| Crystal | Symmetry | System | Method | Result | lab value |
|---|---|---|---|---|---|
| weberite-type NbLa$_3$O$_7$ | Pnma | - | GGA-PBEsol | volume 14.8 Å3/atom | volume = 14.94 Å³/atom (diffraction) |
| Cr$_3$WTi$_2$ | P4/mmm | - | MACE-MPA-0 (machine-learned potential) | elastic modulus C$_{44}$ 32.44 GPa; Poisson's ratio (Hill) 0.367; longitudinal wave speed c$_L$ in a polycrystal 5.592 km/s; transverse elastic wave velocity in the polycrystal 2.565 km/s; Debye temperature from elastic wave velocities 356.4 K | - |
| HgMg$_5$S$_4$Se$_2$ | P3m1 | - | HSE | E$_f$ -1.29 eV per atom | - |
| BeMnO2 | I-42d | on the lattice of BeCdO2 | GGA-PBEsol | incompressibility 108 GPa | - |
| RuCoTa | P6$_3$/mmc | - | BEEF-vdW | density of states within about 0.2 eV of the Fermi energy 0.699 states/eV per atom | - |
| Ir$_6$AgNi | P4/mmm | - | HSE | calculated energy gap 0.00 eV | - |
| Zn$_2$CaRb$_2$S$_4$ | C2/m | - | GGA-PBEsol | Debye temperature from elastic wave velocities 269.6 K | - |
| HfBa$_2$S$_4$ | Pbam | - | r²SCAN | electron effective mass 0.54 mₑ | - |
| LiNiMg$_2$ | Fm$\bar{3}$m | - | GGA-PBEsol | density of states within about 0.2 eV of the Fermi energy 0.477 states/eV per atom; mean Fermi velocity ⟨v$_F$⟩ 6.528 10⁵ m/s; polycrystalline shear modulus in the Voigt-Reuss-Hill approximation 32.75 GPa; Hill-averaged Young's modulus 82.53 GPa; elastic modulus C$_{11}$ 83.87 GPa; elastic modulus C$_{12}$ 43.99 GPa | - |
| Ag2Se3 | Immm | - | r2SCAN+SOC | E$_f$ 0.09 eV per atom | - |
| KRbC$_2$O$_2$ | Cmcm | +1.5% axial strain in the [010] direction | TASK | electron effective mass 0.73 mₑ | - |
| white tin (tin) | - | under uniaxial strain of +2.4% in the [001] direction, other dimensions fixed | SCAN | density of states within about 0.2 eV of the Fermi energy 0.468 states/eV per atom; mean Fermi velocity ⟨v$_F$⟩ 12.71 10⁵ m/s | - |